When potassium cadmium trichloride (No. 221) is calculated with GW (G₀W₀@PBE), the calculated bandgap energy is 3.58 eV. When As1 Na1 (No. 19) is calculated with PET-OMat-S (machine-learned potential), the mean atomic volume is 24.9 Å³ per atom. When B1 Ga2 P3 (No. 156) is calculated with WC, the CBM effective mass is 0.38 m0. When a nanosheet of Ni1 S5 V2 (on the lattice of Ta2NiS5) is calculated with PBEsol, the ionization potential is 5.82 eV. We ran LDA on Ga1 Ge1 Mn1 (No. 129) (+1% biaxial strain in the (100) plane) and found that its D(E) averaged from about 0.2 eV below to about 0.2 eV above E_F is 0.464 states/eV per atom, its spin polarisation of the electronic states near the Fermi level is 31.26 % and its largest atomic spin magnetic moment is 2.527 μB. Experimentally, unstrained Ga1 Ge1 Mn1 (Cu2Sb type, P4/nmm) has an ordered moment of 1.66 μB (for Mn, M(I) site). We ran PET-OMAD-S (machine-learned potential) on tetragonal molybdenum monoboride (-3.6% biaxial strain in the (110) plane, other dimensions held) and found that its E_strain is 64.52 meV atom⁻¹ and its average in-plane stress (σ_xx + σ_yy)/2 (tensile > 0) is -31.54 GPa. When BaSrTi2O6 (Cm) (+4.5% shear strain between [100] and [010]) is calculated with rigid-ion Morse (force field) (remark: doubtful), the E_strain is 4.266 meV atom⁻¹ and the shear stress τ is 2.449 GPa. When Ag1 Cl8 Cu1 Sc2 (No. 81) is calculated with SevenNet-l3i5 (machine-learned potential), the formation energy is -1.51 eV/atom. When Hf1 Ti1 W4 (No. 216) (+3% shear strain between [001] and [110]) is calculated with optB88-vdW, the D(E) averaged from about 0.2 eV below to about 0.2 eV above E_F is 0.451 states/eV per atom. We ran PBE+U on Hf1 O8 Ti2 Zr1 (No. 6) and found that its CBM effective mass is 1.03 m0. When CaMgBiF (P4/nmm) is calculated with PET-MAD-S 1.6 (machine-learned potential), the elastic constant C44 is 21.83 GPa, the ν_VRH is 0.286, the polycrystalline longitudinal sound velocity is 3.802 km s⁻¹, the polycrystalline shear wave velocity is 2.082 km s⁻¹ and the Debye temperature derived from elastic moduli is 245.4 K. When Sn2SSe (Amm2) (on the lattice of Pb2SSe) is calculated with LDA, the CBM effective mass is 0.14 m0. We ran PBE+D3(BJ) on PbVO3 (P4mm) (spins alternating (110) planes) and found that its largest atomic spin magnetic moment is 0.913 μB. We ran PBE on Hf2 N4 Ti1 Zr1 (No. 10) (+2% biaxial strain in the (001) plane) and found that its unit-cell edge length a is 5.439 Å, its lattice parameter b is 3.249 Å, its c lattice constant is 5.613 Å, its theoretical density is 9.851 g/cm^3, its mean nearest-neighbor separation is 2.253 Å and its shortest N–X distance (X in the first shell) is 2.239 Å. We ran PET-OMat-S (machine-learned potential) on Mo1 O9 W2 (No. 65) (-0.75% uniaxial strain along [010]) and found that its E_strain is 0.950 meV atom⁻¹ and its σ (uniaxial, tension positive) is -2.561 GPa. When Cs1 O6 Te2 (No. 166) is calculated with PBE, the formation energy is -1.14 eV/atom. We ran WC on Ag1 Co1 Zn2 (No. 123) (-1% biaxial strain in the (001) plane) and found that its average electron speed at the Fermi level is 4.486 10⁵ m/s. We ran PBE on cupric oxide (No. 131) (+0.75% uniaxial strain along [001]) and found that its unit-cell edge length a is 2.943 Å, its c lattice constant is 5.199 Å, its theoretical density is 5.867 g/cm^3, its mean nearest-neighbor separation is 1.963 Å, its shortest Cu–X distance (X in the first shell) is 1.963 Å and its maximum distance from Cu to its first-shell neighbors is 1.963 Å. As measured, unstrained CuO (tenorite, C2/c) has a density of 6.51 g/cm³ (calculated from unit cell). We ran PET-OMat-S (machine-learned potential) on fcc titanium and found that its mean atomic volume is 17.2 Å³ per atom. As measured, Ti (P63/mmc) has a volume of 17.66 Å³/atom (diffraction). We ran PBE+D3 on Hg1 P2 Sr2 (No. 72) and found that its mean atomic volume is 27.1 Å³ per atom. We ran PBE on Ge1 Mo1 Si3 W1 (No. 38) (+1% uniaxial strain along [100]) and found that its unit-cell edge length a is 4.650 Å, its lattice parameter b is 4.596 Å, its c lattice constant is 7.956 Å, its theoretical density is 8.529 g/cm^3, its mean nearest-neighbor separation is 2.621 Å and its shortest Mo–X distance (X in the first shell) is 2.648 Å. We ran AM05 on Ge3 O8 Si1 (No. 65) (+1.5% biaxial strain in the (100) plane) and found that its hole effective mass m_h* harmonically averaged over directions is 1.360 m0. When Re1 S3 Se1 W1 (No. 156) is calculated with PBE+D3(BJ), the D(E) averaged from about 0.2 eV below to about 0.2 eV above E_F is 0.464 states/eV per atom, the spin polarisation of the electronic states near the Fermi level is 18.93 % and the largest atomic spin magnetic moment is 0.445 μB. We ran rSCAN on Mg3 Te8 Zn5 (No. 6) and found that its calculated lowest direct band-gap energy E_dir is 2.023 eV. We ran PBE on tetragonal lead titanate (at 10 GPa) and found that its average ε_∞ is 7.838 and its orientationally averaged refractive index in the long-wavelength limit is 2.800. Measurements on PbTiO3 (P4mm) at ambient pressure find an electronic permittivity of 7 (300 K) and a refractive index of 2.668 (ceramic, at 633 nm). When Al1 Ga5 N6 (No. 8) (+3% biaxial strain in the (100) plane) is calculated with PBE, the mean atomic volume is 12.1 Å³ per atom. When Ga2 Ge1 S4 (No. 166) (at 4 GPa) is calculated with LDA, the D(E) averaged from about 0.2 eV below to about 0.2 eV above E_F is 0.169 states/eV per atom. When dimanganese arsenide (No. 129) (+1.2% uniaxial strain along [110]) is calculated with PBEsol, the mean atomic volume is 13.2 Å³ per atom. Measurements on unstrained Mn2As (P4/nmm) find a volume of 14.86 Å³/atom (diffraction). When Cd1 O6 Zn5 (No. 156) (at 8 GPa) is calculated with WC, the mean atomic volume is 11.8 Å³ per atom. When Al2 Ga2 In1 N5 (No. 160) (-2.4% biaxial strain in the (11-20) plane, other dimensions held) is calculated with PBEsol, the calculated bandgap energy is 1.07 eV. We ran r2SCAN on Al1 In1 P2 (No. 160) (+1% biaxial strain in the (0001) plane) and found that its CBM effective mass is 0.39 m0. When Li2 Na2 Se3 Te1 (No. 156) is calculated with PBE, the mean atomic volume is 24.3 Å³ per atom.